Task: estimate the DFT (LDA) result for RuAl2 (I4/mmm) (-0.75% biaxial strain in the (100) plane).
Answer: computed band gap 0.0 eV
Measurements on unstrained RuAl2 (Fddd) find a band gap of 0.3 eV (polycrystal, 95% dense, Arrhenius fit of resistivity above 500 K).

Task: estimate the DFT-r2SCAN result for LuCo2Ga2 (No. 139).
Answer: density 9.334 g/cm³, mean distance to the nearest neighbour 2.463 Å, lattice constant a 3.996 Å, lattice constant c 9.632 Å and mean distance from the Lu site to its 16 nearest neighbours 3.111 Å

Q: What does DFT-PBEsol give for Ti4Ir2Co4NiPtAl4 (I-42m) (+1% uniaxial strain along [001])?
A: The volume is 13 Å³ per atom.

Task: estimate the DFT-r2SCAN result for Sc5Co4Pd (No. 123) (-1% biaxial strain in the (001) plane).
Answer: density of states within about 0.2 eV of the Fermi level 0.417 states/eV per atom and mean in-plane stress, positive in tension -2.280 GPa

Task: estimate the DFT-PBEsol result for FeCo2Ga3 (No. 123) (+3% biaxial strain in the (001) plane).
Answer: strain normal to the (001) plane -2.767 %

Q: What does SevenNet-0 (machine-learned potential) give for Ir3Co4 (No. 71) (at 6 GPa)?
A: The volume is 12 Å³ per atom.

Q: What does DFT-r2SCAN give for CoPtCu3Al3 (No. 99)?
A: The formation energy is -0.3 eV per atom.

Task: estimate the DFT-HSE06 result for Y2RePt3Si4 (No. 115).
Answer: formation energy -1.1 eV per atom

Task: estimate the DFT-r2SCAN result for La4SiSbTe2 (No. 74).
Answer: volume 34 Å³ per atom

Task: estimate the r2SCAN+D3(BJ) result for HfTaSnTe6 (No. 156) (+3% uniaxial strain along [11-20]).
Answer: mean transverse strain -0.782 %

Task: estimate the DFT-r2SCAN result for SrCaAgMg (Pm).
Answer: density of states within about 0.4 eV of the Fermi level 0.710 states/eV per atom

Q: What does rSCAN give for MgRh4Al3 (No. 65) (+1.5% biaxial strain in the (001) plane)?
A: The density of states within about 0.2 eV of the Fermi level is 0.177 states/eV per atom.

Task: estimate the HSE06+D3(BJ) result for HfTi2Te6 (No. 162) (-2.4% biaxial strain in the (0001) plane) (remark: doubtful: the average over energy may be far from the value at the Fermi level itself, and can even change the other way).
Answer: density of states within about 0.2 eV of the Fermi level 0.257 states/eV per atom

Q: What does DFT-r2SCAN give for Ti5NbC3 (No. 157)?
A: The computed band gap is 0.0 eV.

Task: estimate the DFT-PBEsol result for Au2CdSiSe4 (No. 31).
Answer: median energy of the optical transitions 3.830 eV

Task: estimate the rVV10 result for Hf2WV2Se10 (No. 164).
Answer: volume 23 Å³ per atom

Task: estimate the BLYP result for Li3MgRu4Zn4 (No. 8).
Answer: density of states within about 0.4 eV of the Fermi level 0.506 states/eV per atom

Task: estimate the GAM result for TaTiCo6 (No. 107) (remark: doubtful).
Answer: formation energy 0.0 eV per atom

Task: estimate the DFT-r2SCAN result for La2Pd3CuIn4 (No. 115).
Answer: density of states within about 0.2 eV of the Fermi level 0.645 states/eV per atom

Q: What does DFT-r2SCAN give for Ta3NbO5 (Cm)?
A: The formation energy is -2.1 eV per atom.

Q: What does DFT-r2SCAN give for YbB12 (Fm-3m) (remark: without LO-TO splitting)?
A: The highest zone-center phonon is 1061 cm⁻¹.

Q: What does r2SCAN0 give for CaTa2O6 (No. 123)?
A: The computed band gap is 4.6 eV.
When CaTa2O6 (phase not stated) is measured, the band gap is 4.0 eV.

Q: What does DFT-r2SCAN give for β-Mg2P2O7 (No. 12)?
A: The onset of strong absorption (10 per μm) is 8.340 eV, the reflectance at 589 nm is 5.654 %, the refractive index at 589 nm is 1.624, the extinction coefficient at 589 nm is 0.000, the refractive index at 193 nm is 1.787 and the extinction coefficient at 193 nm is 0.000.
In the lab, Mg2P2O7 (monoclinic, P21/c) shows a refractive index of 1.604 (at 589 nm).

Task: estimate the DFT-r2SCAN result for TaV2Rh3Ni6 (No. 12) (+3% biaxial strain in the (100) plane).
Answer: volume 13 Å³ per atom